Simulation summary

formula  symmetry  case  theory  remark  result  experiment
Zr3HfC3N  R3m, rhombohedral  substitutional W on the Hf site, 1 of 4 replaced  DFT (PBEsol)  -  cell parameter a 3.265 Å; lattice parameter c 31.95 Å; mean dopant-site bond length (CN = 6) 2.234 Å; lattice volume change on a per-atom basis -1.020 %  -
GeSb4Te4  P-3m1, trigonal  -  DFT (PBE)  -  cell parameter a 4.330 Å; lattice parameter c 17.58 Å  -
MoSeTe  Cm, monoclinic  substitutional As on the Te site (site 4 of 4), 25% As doping  rev-vdW-DF2  -  cell parameter a 27.14 Å; unit cell dimension b 3.405 Å; lattice parameter c 5.872 Å; mean dopant-site bond length (CN = 3) 2.522 Å; lattice volume change on a per-atom basis -3.710 %  -
AsNbS4  Cm, monoclinic  -  PBE+D3(BJ)  -  cell parameter a 11.96 Å; unit cell dimension b 3.378 Å; lattice parameter c 6.041 Å; D_calc 4.096 g/cm^3; ⟨d_NN⟩ 2.389 Å; conventional-cell β 100.4 degrees  -
Li2TaNbO6  Amm2  -  DFT (PBE)  -  cell parameter a 5.674 Å; unit cell dimension b 6.635 Å; lattice parameter c 7.633 Å; D_calc 4.435 g/cm^3; ⟨d_NN⟩ 1.912 Å; minimum nearest-neighbour distance 1.783 Å  -
wurtzite InP  -  -  DFT (PBE)  -  cell parameter a 4.211 Å; lattice parameter c 6.908 Å; D_calc 4.565 g/cm^3; ⟨d_NN⟩ 2.580 Å; minimum nearest-neighbour distance 2.580 Å  InP (F-43m): density = 4.787 g/cm³ (300 K); InP (P63mc): a = 4.142, c = 6.801 Å (nanostructure, X-ray diffraction)
ordered GaTe0.5S0.5  -  freestanding sheet  DFT (PBEsol)  -  cell parameter a 3.829 Å; ⟨d_NN⟩ 2.470 Å; vertical height h between the lowest and highest atoms 4.799 Å; mean S–neighbor distance (3 nearest neighbors) 2.418 Å  -
MoN  P63/mmc, hexagonal  substitutional W on the Mo site (site 1 of 2), -0.8% biaxial strain in the (0001) plane, 1/16 doping  DFT (PBEsol)  -  cell parameter a 2.809 Å; lattice parameter c 11.36 Å; mean dopant-site bond length (CN = 6) 2.112 Å; lattice volume change on a per-atom basis 0.102 %  -
In2ZnGeO6  R-3, rhombohedral  substitutional Ga on the Ge site, 1 of 4 replaced  DFT (PBE)  -  cell parameter a 5.423 Å; lattice parameter c 13.78 Å; mean dopant-site bond length (CN = 6) 2.015 Å; lattice volume change on a per-atom basis 0.693 %  -
AlGaAu  R-3m, rhombohedral  substitutional Pt on the Au site, 1 of 8 replaced  DFT (PBEsol)  -  cell parameter a 4.260 Å; mean dopant-site bond length (CN = 8) 2.553 Å; lattice volume change on a per-atom basis -0.681 %  -
Ru7B3  P63mc, hexagonal  substitutional C on the B site, 16.7% C doping  DFT (r2SCAN)  -  cell parameter a 7.463 Å; lattice parameter c 4.713 Å; mean dopant-site bond length (CN = 6) 2.114 Å; lattice volume change on a per-atom basis -0.035 %  -
NbTaSe2Te2  P-6m2, hexagonal  substitutional Ga on the Nb site, 1 of 4 replaced  PBE+D3(BJ)  -  cell parameter a 3.554 Å; lattice parameter c 12.94 Å; mean dopant-site bond length (CN = 6) 2.681 Å; lattice volume change on a per-atom basis 1.228 %  -
MnNiZn2Te4  Pmm2  P substituting for Te (next to 2 Mn and 2 Zn), under +2% of biaxial strain in the (001) plane ({001} on the underlying tetragonal axes), 12.5% P  DFT (PBE)  doubtful  cell parameter a 4.404 Å; unit cell dimension b 8.758 Å; lattice parameter c 5.674 Å; mean dopant-site bond length (CN = 4) 2.371 Å; lattice volume change on a per-atom basis -4.667 %  -
TaBe12  C2/m, monoclinic  -  DFT (PBEsol)  -  cell parameter a 8.428 Å; unit cell dimension b 7.308 Å; lattice parameter c 4.199 Å  -
HfC  Immm  -  DFT (PBEsol)  -  cell parameter a 3.264 Å; unit cell dimension b 3.265 Å; lattice parameter c 4.616 Å; D_calc 12.86 g/cm^3; ⟨d_NN⟩ 2.308 Å; mean Hf–neighbor distance (6 nearest neighbors) 2.308 Å  HfC (cubic, Fm-3m): density = 12.3 g/cm³ (293 K)
Pt2SSe3  P3m1  -  PBE+D3(BJ)  -  cell parameter a 3.724 Å; lattice parameter c 9.540 Å  -
TiZrPb2O6  Pmm2, orthorhombic  -  DFT (PBE)  -  cell parameter a 4.034 Å; unit cell dimension b 7.987 Å; lattice parameter c 4.451 Å  -
NiCoFe  Imm2, orthorhombic  -  DFT (PBEsol)  -  cell parameter a 2.439 Å; unit cell dimension b 3.522 Å; lattice parameter c 7.454 Å; D_calc 8.998 g/cm^3; ⟨d_NN⟩ 2.439 Å; minimum nearest-neighbour distance 2.439 Å  -
Mo2W2Se3Te5  P3m1, trigonal  -  rev-vdW-DF2  -  cell parameter a 3.444 Å; lattice parameter c 27.42 Å  -
AlCuGe2P4  I-4, tetragonal  substitutional Zn on the Al site, 1 of 4 replaced  DFT (PBE)  -  cell parameter a 5.434 Å; lattice parameter c 10.86 Å; mean dopant-site bond length (CN = 4) 2.374 Å; lattice volume change on a per-atom basis -0.202 %  -
NiTiSi4  R-3m, rhombohedral  -  DFT (PBEsol)  -  cell parameter a 3.642 Å; lattice parameter c 22.64 Å  -
brookite TiO2  Pbca  -  DFT (PBEsol)  -  cell parameter a 5.115 Å; unit cell dimension b 9.159 Å; lattice parameter c 5.433 Å; D_calc 4.169 g/cm^3; ⟨d_NN⟩ 1.874 Å; minimum nearest-neighbour distance 1.855 Å  a = 5.138 Å (single crystal, 298 K, single-crystal X-ray diffraction, on the paper's own axes), density = 4.12 g/cm³ (brookite, X-ray)
ordered GaTe0.5Se0.5  P-6m2, hexagonal  substitutional Sb on the Te site, 1 of 8 replaced  PBE+D3(BJ)  -  cell parameter a 3.934 Å; lattice parameter c 16.26 Å; mean dopant-site bond length (CN = 3) 2.619 Å; lattice volume change on a per-atom basis -1.078 %  -
ordered Ga0.25Al0.75As  R3m, rhombohedral  substitutional Si on the Al site (site 1 of 3), 16.7% Si doping  DFT (PBEsol)  -  cell parameter a 4.038 Å; lattice parameter c 38.77 Å; mean dopant-site bond length (CN = 4) 2.410 Å; lattice volume change on a per-atom basis -0.280 %  -